We ran LDA on the calcium zinc oxide Ca3ZnO4 (space group #44) and found that its ΔE_f is -2.70 eV atom⁻¹.
We ran MACE-MPA-0 (machine-learned potential) on the hafnium zirconium oxide HfZrO4 (space group #166) and found that its ΔE_f is -3.56 eV atom⁻¹.
When sillimanite (Al2SiO5) is calculated with SevenNet-l3i5 (machine-learned potential), the ΔE_f is -2.94 eV atom⁻¹. Measurements on it find a formation enthalpy of -2585.8 kJ/mol, or -3.35 eV/atom (sillimanite, 298.15 K).
When CdGeAs4N2 (space group #187) is calculated with PBEsol, the ΔE_f is 0.50 eV atom⁻¹.
When cubic GeSe is calculated with r2SCAN (remark: doubtful: it includes the strain energy of another functional's geometry), the ΔE_f is -0.14 eV atom⁻¹. As measured, GeSe (Pnma) has a formation enthalpy of -50.3 kJ/mol (298.15 K, fluorine combustion calorimetry).
We ran PET-OMAD-S (machine-learned potential) on Ag2S (space group Pn-3m) and found that its ΔE_f is 0.04 eV atom⁻¹. In experiments on Ag2S (P21/c), the formation enthalpy is -33 kJ/mol (298 K).
We ran MACE-MPA-0 (machine-learned potential) on cubic spinel ZnGa2O4 and found that its ΔE_f is -1.94 eV atom⁻¹.
When the yttrium aluminum nitride YAlN2 (space group #141) is calculated with PBEsol, the ΔE_f is -1.37 eV atom⁻¹.
When Sn3SiO8 (space group #3) is calculated with MACE-MPA-0 (machine-learned potential), the ΔE_f is -1.98 eV atom⁻¹.
When ilmenite LiNbO3 is calculated with r2SCAN, the ΔE_f is -2.77 eV atom⁻¹. Experimentally, LiNbO3 (R3c) has a formation enthalpy of -1338 kJ/mol.
We ran PBE on the platinum silicide PtSi (space group #225) and found that its ΔE_f is -0.33 eV atom⁻¹. Experimentally, PtSi (Pnma) has a formation enthalpy of -120 kJ/mol, or -0.62 eV/atom (298.15 K).
When HfMnZn (space group Ama2) is calculated with PET-OMat-S (machine-learned potential), the ΔE_f is -0.18 eV atom⁻¹.
When Au2SrSnO4 (space group P-3m1) is calculated with WC, the ΔE_f is -1.10 eV atom⁻¹.
We ran PET-OMat-S (machine-learned potential) on the lithium magnesium arsenide LiMgAs (space group #129) and found that its ΔE_f is -0.68 eV atom⁻¹.
We ran PET-OMat-S (machine-learned potential) on the tin lead silicide Sn2PbSi (space group #25) and found that its ΔE_f is 0.23 eV atom⁻¹.
When the rhodium lead arsenide Rh4PbAs (space group #166) is calculated with r²SCAN+rVV10 (remark: doubtful: it includes the strain energy of another functional's geometry), the ΔE_f is -0.10 eV atom⁻¹.
We ran vdW-DF-C09 on rhombohedral Bi2Se3 (space group R-3m) and found that its ΔE_f is -0.42 eV atom⁻¹. In the lab, Bi2Se3 (R-3m) shows a formation enthalpy of -139.6 kJ/mol (powder, 298 K, EMF of concentration cells).
When Rb4RuS4 (space group P-43m) is calculated with PBEsol, the ΔE_f is -0.72 eV atom⁻¹.
When the Ag-Cu-Sn compound Ag3Cu3Sn2 (space group #38) is calculated with SevenNet-0 (machine-learned potential), the ΔE_f is 0.03 eV atom⁻¹.
When Sn4SiSe10 (space group #164) is calculated with PBE+D3(BJ), the ΔE_f is -0.34 eV atom⁻¹.
When VSiC2 (space group #156) is calculated with PBEsol, the ΔE_f is 0.11 eV atom⁻¹.
We ran PET-MAD-S 1.6 (machine-learned potential) on TaZr3Si2Ge2 (space group Pm) and found that its ΔE_f is -0.75 eV atom⁻¹.
We ran vdW-DF-cx on the lithium lead oxide Li4PbO4 (space group #63) (remark: doubtful: it includes the strain energy of another functional's geometry) and found that its ΔE_f is -1.69 eV atom⁻¹.
We ran r2SCAN on the zinc tin oxide ZnSnO3 (space group #8) (remark: doubtful: it includes the strain energy of another functional's geometry) and found that its ΔE_f is -1.60 eV atom⁻¹.